First-principles data

## Be1 S3 Te1 Zn3 in No. 46
DFT (PBEsol) results
mean atomic volume: 19.9 Å³ per atom

## Cl3 Fe1 Rb1 in No. 221
DFT (PBEsol) results
mean atomic volume: 22.9 Å³ per atom

## Fe1 Zn6 in No. 225, no spin
DFT (PBEsol) results
mean atomic volume: 13.9 Å³ per atom

## Pu2O3 in P-3m1, +2.4% uniaxial strain along [11-20]
MACE-MPA-0 (machine-learned potential) results
mean atomic volume: 14.9 Å³ per atom
lab value: unstrained Pu2O3 (P-3m1): volume 15.10 Å³/atom (diffraction)

## B11 TiAu in No. 129, +1.6% uniaxial strain along [001]
DFT (PBEsol) results
mean atomic volume: 16.5 Å³ per atom
lab value: unstrained TiAu (Pm-3m): volume 17.23 Å³/atom (diffraction)

## Cs1 P1 Zn1 in No. 187, -2.4% uniaxial strain along [1-100]
r2SCAN+D3(BJ) results
mean atomic volume: 27.3 Å³ per atom

## ZrAgSb in Pnma
DFT (PBEsol) results
mean atomic volume: 20.6 Å³ per atom

## Cu3 Fe1 Pd3 Pt1 in No. 25
DFT (r2SCAN) results
mean atomic volume: 13.6 Å³ per atom